Computed values

Fe2Ni3 intermetallic in P-3m1, #164
functional: PBE
net moment: 1.4 μB per atom
experiment: Fe0.4Ni0.6 (alloy, Fm-3m): saturation moment per atom 1.5 μB (magnetisation)